Calculated properties

PBEsol run on Li2FCl (P4/mmm) finished: effective mass of electrons = 0.54 m0
PBEsol run on Bi₂MnFeO₆ (R3, #146), -3% biaxial strain in the (0001) plane (remark: doubtful) finished: total energy per atom referenced to zero strain = 18.40 meV per atom
HSE06@PBE run on ordered AlSe₀.₆₂₅S₀.₃₇₅ (P3m1, #156) finished: calculated band gap Eg = 1.94 eV
PBEsol run on CsCl (Fm-3m), on the lattice of RbCl finished: ε∞ (isotropic average) = 2.754, directionally averaged long-wavelength refractive index = 1.660, signed birefringence (nε − nω) = 0.000 [experiment: unstrained CsCl (Pm-3m): refractive index 1.642 (at 589 nm, coordination number 8); unstrained CsCl (phase not stated): electronic permittivity 2.6 (square of refractive index, labelled sodium D line)]
r2SCAN run on Ga3Al3As2Sb4 (Cm), -0.8% biaxial strain in the (100) plane finished: average volume per atom = 26.6 Å^3/atom
MS2 run on Cd₄TeSeS₂ (Cm, #8) finished: ΔEf = -0.55 eV per atom
PBE run on Cd2SnGeO6 (R3), at 4 GPa finished: average volume per atom = 11.5 Å^3/atom
LDA run on ScGa₂BN₄ (Pm, #6) finished: reciprocal of the direction-averaged inverse hole effective mass = 0.465 m0
PBE run on Al4P2AsSb (Pm) finished: calculated band gap Eg = 0.66 eV
PBE run on ordered Si₀.₅Ge₀.₂₅Sn₀.₂₅ (Pmma, #51), +0.8% uniaxial strain along [100] finished: average DOS within approximately ±0.2 eV of the Fermi level = 0.088 states/eV per atom, total energy per atom referenced to zero strain = 0.267 meV per atom, uniaxial normal stress (compression negative) = 0.657 GPa
MACE-MPA-0 (machine-learned potential) run on ZrTaC₂ (Pmm2, #25), +0.5% biaxial strain in the (010) plane finished: total energy per atom referenced to zero strain = 0.899 meV per atom, mean in-plane normal stress in the tension-positive convention = 2.267 GPa
HSE06@PBE run on GaAlSb2 (R3m) finished: calculated band gap Eg = 0.62 eV
PBEsol run on MnBi₂Se₄, freestanding sheet finished: IP = 5.10 eV
MACE-MPA-0 (machine-learned potential) run on C₃Si₂ (R3m, #160) finished: average volume per atom = 9.8 Å^3/atom
r2SCAN run on MgZn2Te3 (Imm2), +3% biaxial strain in the (001) plane finished: average volume per atom = 31.0 Å^3/atom
GW (G0W0@PBE) run on SnO (Cmc2₁, #36) finished: calculated band gap Eg = 1.69 eV [experiment: SnO (P4/nmm): band gap 0.7 eV]
r2SCAN run on rock salt InN, -0.75% uniaxial strain along [001] finished: calculated band gap Eg = 0.41 eV [experiment: unstrained InN (phase not stated): band gap 0.7 eV (typical value)]
PBEsol run on ordered Cd₀.₅Zn₀.₅F₂ (Cmmm, #65), at 9 GPa finished: maximum first-shell bond length around fluorine = 2.177 Å, volumetric strain = -7.334 %
r2SCAN run on umangite (Cu₃Se₂) finished: ΔEf = -0.20 eV per atom [experiment: formation enthalpy -96.8 kJ/mol (298.15 K, mean of direct synthesis calorimetry and electrochemical cell results)]
PBE run on LaVO₃ (Pm3̄m, #221), at 2 GPa finished: average DOS within approximately ±0.2 eV of the Fermi level = 0.634 states/eV per atom, maximum site-projected spin moment = 1.326 μ_B [experiment: LaVO3 (distorted perovskite, Pnma) at ambient pressure: ordered moment 1.3 μB (for V, neutron scattering)]
SCAN run on CaCu₅ (P6/mmm, #191) finished: average DOS within approximately ±0.2 eV of the Fermi level = 0.405 states/eV per atom
PBE run on HfMgZn₄ (Pmma, #51) finished: average DOS within approximately ±0.4 eV of the Fermi level = 0.494 states/eV per atom
LDA run on HfNbC₂ (P4/mmm, #123), +4.5% biaxial strain in the (001) plane, other dimensions held finished: average DOS within approximately ±0.2 eV of the Fermi level = 0.317 states/eV per atom, Fermi velocity averaged over the Fermi surface = 6.802 10⁵ m/s
HSE06 run on Rb₂Pd₃Se₄ (Fddd, #70) finished: calculated minimum direct energy gap = 2.018 eV